Simulation summary

Cu$_{2}$GaAlO$_{4}$ [P$\bar{3}$m1, #164] by LDA (remark: doubtful) => hole mass (harmonic mean over directions) 1.411 m_e
PbSi$_{9}$ [I$\bar{4}$, #82] by GLLB-SC => hole mass (harmonic mean over directions) 0.227 m_e
InScAl2O6 [I-42m], on the lattice of YScAl2O6 by PBEsol => hole mass (harmonic mean over directions) 0.926 m_e
K$_{3}$TaO$_{8}$ [I$\bar{4}$2m, #121], -1.5% biaxial strain in the (001) plane by r2SCAN (remark: doubtful) => hole mass (harmonic mean over directions) 3.724 m_e
InScAsCl [R3m, #160] by optB88-vdW => hole mass (harmonic mean over directions) 1.246 m_e
KPb$_{2}$O$_{6}$I [Fm$\bar{3}$m, #225] by PBEsol (remark: doubtful) => hole mass (harmonic mean over directions) 2.260 m_e
B$_{6}$N$_{5}$As [P$\bar{6}$2m, #189] by GFN1-xTB (tight binding) => hole mass (harmonic mean over directions) 0.310 m_e, shear modulus (Hill average) 73.29 GPa, Young's modulus (Hill average) 184.9 GPa, elastic constant C11 756.8 GPa, elastic constant C12 256.0 GPa
Al$_{4}$TeSe$_{2}$S [P3m1, #156] by LDA => hole mass (harmonic mean over directions) 0.305 m_e
Rb$_{2}$S$_{3}$ [Cmc2$_{1}$, #36] by r2SCAN => hole mass (harmonic mean over directions) 3.237 m_e
HfZr3O8 [Amm2], -0.75% biaxial strain in the (001) plane by PBE => hole mass (harmonic mean over directions) 1.276 m_e, energy relative to the unstrained cell 2.396 meV/atom, mean in-plane stress, positive in tension -4.118 GPa
Ge$_{5}$Si$_{3}$ [R3m, #160], +2.25% uniaxial strain along [0001] by LDA => hole mass (harmonic mean over directions) 0.098 m_e, energy relative to the unstrained cell 5.277 meV/atom, uniaxial stress, positive in tension 3.445 GPa
AlSb [F$\bar{4}$3m, #216], +3% biaxial strain in the (111) plane, other dimensions held by r2SCAN+SOC => hole mass (harmonic mean over directions) 0.160 m_e, energy relative to the unstrained cell 21.27 meV/atom, mean in-plane stress, positive in tension 3.622 GPa [expt.: unstrained AlSb (F-43m): hole mass 0.4 m_e (mean value)]
SrHF [F$\bar{4}$3m, #216] by PBEsol => hole mass (harmonic mean over directions) 5.491 m_e
Na4SnO3 [Cc] by r2SCAN => hole mass (harmonic mean over directions) 1.946 m_e
Al2AsSb [R3m] by PBEsol => hole mass (harmonic mean over directions) 0.167 m_e
SnS$_{2}$ [I$\bar{4}$2d, #122] by LDA => hole mass (harmonic mean over directions) 0.418 m_e
SiO2 [P6422] by PBE (remark: doubtful) => hole mass (harmonic mean over directions) 3.014 m_e
SnCdSe2, sheet, on the lattice of SnHgSe2 by SCAN => hole mass (harmonic mean over directions) 0.638 m_e
Sc2TaNbO8 [I-4] by r2SCAN => hole mass (harmonic mean over directions) 1.810 m_e
wurtzite CdSe [P63mc] by PBE => hole mass (harmonic mean over directions) 0.180 m_e, shear modulus (Hill average) 14.91 GPa, Young's modulus (Hill average) 40.32 GPa, elastic constant C11 66.55 GPa, elastic constant C12 37.95 GPa [expt.: hole mass 0.6 m_e (density-of-states), shear modulus 15 GPa (polycrystal, 298 K), Young's modulus 50 GPa, C11 74.9 GPa (single crystal, 300 K), C12 45.2 GPa (hexagonal, single crystal, constant electric field)]
TlCu3HfSe4 [P-43m] by revPBE => hole mass (harmonic mean over directions) 0.765 m_e
La$_{2}$ScAlO$_{6}$ [I4/m, #87], +1.6% biaxial strain in the (001) plane by PBE (remark: doubtful) => hole mass (harmonic mean over directions) 1.112 m_e
Cs$_{2}$Pb$_{2}$ClBr$_{5}$ [Fmm2, #42], -2.4% biaxial strain in the (010) plane by rev-vdW-DF2 => hole mass (harmonic mean over directions) 0.242 m_e
Cd$_{2}$HgZnS$_{4}$ [Cm, #8] by PBEsol => hole mass (harmonic mean over directions) 0.538 m_e